Simulation summary

Ta2NbSi6 (C222), (001) surface plane, d_slab = 6.6 Å; r²SCAN; work function 4.20 eV
BaLiTeF (P4/nmm), (100) surface plane, d_slab = 8.9 Å; PBE0@PBE; ionization potential 4.78 eV
RbNaClI (P4mm), (110) surface, 9.7 Å film; SCAN (remark: doubtful: it includes the strain energy of another functional's geometry); surface energy 0.13 J/m²
Al4P2AsSb (R3m), (11-20) surface plane, d_slab = 8.1 Å; GGA-PBE; calculated band gap 0.95 eV
BaNiS2 (P4/nmm), (100) surface plane, d_slab = 8.7 Å; GGA-PBEsol; mean distance to the nearest neighbour 2.427 Å; distance between the film's outermost nuclei 6.667 Å; shortest distance between two atoms 2.182 Å
RhSi (P21/c); GGA-PBE; volume 13.4 Å³ per atom [expt.: volume = 13.04 Å³/atom (diffraction)]
cotunnite-type CaH2, (010) surface plane, d_slab = 3.5 Å; PET-MAD-S 1.6+D3(BJ) (machine-learned potential); surface energy 0.78 J/m²
AgIn (P-6m2), (11-20) surface plane, d_slab = 6.5 Å; GGA-PBE; mean distance to the nearest neighbour 2.835 Å; distance between the film's outermost nuclei 5.091 Å; shortest distance between two atoms 2.808 Å
HfNb2CN2 (P-3m1), carbon-site silicon, site fraction 1/4; SevenNet-l3i5 (machine-learned potential); substitution energy 2.15 eV
trigonal Se, neutral single vacancy, calculated in a cell of 27 atoms; PBE+D3(BJ); mean outward shift of the defect site's first shell of neighbours -0.233 Å; largest shift of a host atom 0.256 Å
La2O3 (P-3m1), (0001) surface plane, d_slab = 5.9 Å; r²SCAN; ionization potential 5.80 eV
Mg (Fm-3m), neutral interstitial carbon atom, 27-atom cell, μ_i = μ_i(pure element); MACE-MPA-0 (machine-learned potential); defect formation energy 1.07 eV
2H-WTe2 (P6_3/mmc), 2D sheet, 2L; rev-vdW-DF2; electron affinity 3.85 eV
Si3CGe2 (P3m1), (11-20) surface plane, d_slab = 7.3 Å; GGA-PBEsol; work function 4.69 eV
ZrTiO4 (I-4m2), (100) surface plane, d_slab = 5.8 Å; GGA-PBEsol; electron affinity 4.18 eV
Ru2NiCu (R-3m), (11-20) surface plane, d_slab = 3.9 Å; GGA-PBE; surface energy 2.63 J/m²
HfTaAlC (P-3m1), neutral antisite aluminum on the tantalum sublattice, 32-atom cell, μ_i = μ_i(pure element); MACE-MPA-0 (machine-learned potential); defect formation energy 1.95 eV
TaSiC2 (R3m); rev-vdW-DF2 (remark: doubtful: it includes the strain energy of another functional's geometry); energy of formation 0.00 eV per atom
Cd4HgS5 (Cm), neutral sulfur vacancy (site 2 of 5), calculated in a cell of 30 atoms; PW91; calculated widest gap near the Fermi level 1.333 eV; calculated gap between filled and empty levels 1.333 eV
CoNi2Si6 (C2/m); r²SCAN; density of states within about 0.4 eV of the Fermi level 0.155 states/eV per atom
GeSb2Se4 (R3m); rev-vdW-DF2; lattice constant a 4.021 Å; lattice constant c 38.97 Å
BP (I-4m2), boron-site germanium, +1.5% (001) epitaxial strain, dopant fraction 1/16; MACE-MPA-0 (machine-learned potential); substitution energy 2.01 eV
Li2Ga2Se3S (Cm); GGA-PBEsol; energy of formation -0.78 eV per atom
Hg3Mg3SeS5 (P31m); GGA-PBEsol; volume 24.5 Å³ per atom
Mg4S3Te (Pm), tellurium-site antimony (site 2 of 2), site fraction 1/4; r²SCAN; substitution energy 2.31 eV
CuPt-ordered Ga2AsSb (R3m), (11-20) surface plane, d_slab = 6.3 Å; r²SCAN; ionization potential 4.93 eV
InAlAsBi (R3m), (11-20) surface plane, d_slab = 20.1 Å; r²SCAN; electron affinity 4.28 eV
InBP2 (R3m), (11-20) surface plane, d_slab = 5.4 Å; GGA-PBE; ionization potential 4.26 eV
HfTa2Nb2C5 (Imm2); PET-MAD-S 1.6 (machine-learned potential); energy of formation -0.81 eV per atom
beta-Y2Si2O7, (110) surface plane, d_slab = 16.3 Å; GGA-PBE; ionization potential 6.31 eV
Mo2CoS4 (C2/m), (110) surface plane, d_slab = 9.2 Å; GGA-PBE; density of states within about 0.2 eV of the Fermi level 0.623 states/eV per atom
ZrTiSi4 (F222), neutral antisite titanium on the zirconium sublattice, 36-atom cell, μ_i = μ_i(pure element); GGA-PBE; defect formation energy -0.04 eV